First-principles data

1. MgLa₂TiO₆ (R3̄): SevenNet-l3i5 (machine-learned potential) average volume per atom 12.4 Å3/atom [experiment: MgLa2TiO6 (P21/c): volume 12.10 Å³/atom (diffraction)]
2. eta2-AlCu, initial structure: C2/m: GGA-PBE DOS within ~0.2 eV of EF 0.215 states/eV per atom, relative total energy (P1̄ phase taken as zero) 1.04 meV/atom
3. orthorhombic CdSnO₃: r²SCAN average volume per atom 12.2 Å3/atom
4. HfPtS₄ (P2/m): rev-vdW-DF2 (remark: without LO-TO splitting) ω_max(Γ) 342 cm-1
5. FeZnTe₂ (P4̄m2), uniaxial [110] strain of +3.6%: GGA-PBE magnetic moment 0.00 Bohr magnetons per atom
6. AlBAs₂ (P6̄m2): PBE+D3(BJ) DOS within ~0.4 eV of EF 0.350 states/eV per atom
7. Pt₄S₃Se₃Te₂ (Pm): PBE+D3(BJ) E_form -0.38 eV/atom
8. Mn₂BiCl (P6̄m2): GGA-PBE E_form 0.13 eV/atom
9. CdHgSTe (P3m1): SevenNet-0+D3(BJ) (machine-learned potential) average volume per atom 30.2 Å3/atom
10. Ag₂AlInTe₄ (I4̄), -1.6% equibiaxial strain in (001): PET-MAD-S 1.6 (machine-learned potential) strain energy 2.027 meV/atom, average in-plane normal stress (+ tensile, − compressive) -0.638 GPa
11. half-Heusler HfNiSi: PET-OMat-S+D3(BJ) (machine-learned potential) bulk modulus K 166 GPa
12. CdIn₂S₄ (Fmm2): r²SCAN average volume per atom 25.9 Å3/atom [experiment: CdIn2S4 (Fd-3m): volume 22.48 Å³/atom (diffraction)]
13. B₂NP (P6̄m2): HSE06@PBE calculated minimum vertical band gap 0.804 eV
14. Sn₃PbO₄, two-dimensional structure: HSE06@PBE calculated band gap 3.66 eV
15. Cr₃Si (Fm3̄m), +3% biaxial strain in (110), no Poisson relaxation: MS2 (remark: doubtful) calculated band gap 0.00 eV [experiment: unstrained Cr3Si (A15, Pm-3n): band gap 0 eV (metallic, no gap)]
16. W₂ReO₉ (Cmmm): GGA-PBE (remark: doubtful) DOS within ~0.4 eV of EF 0.155 states/eV per atom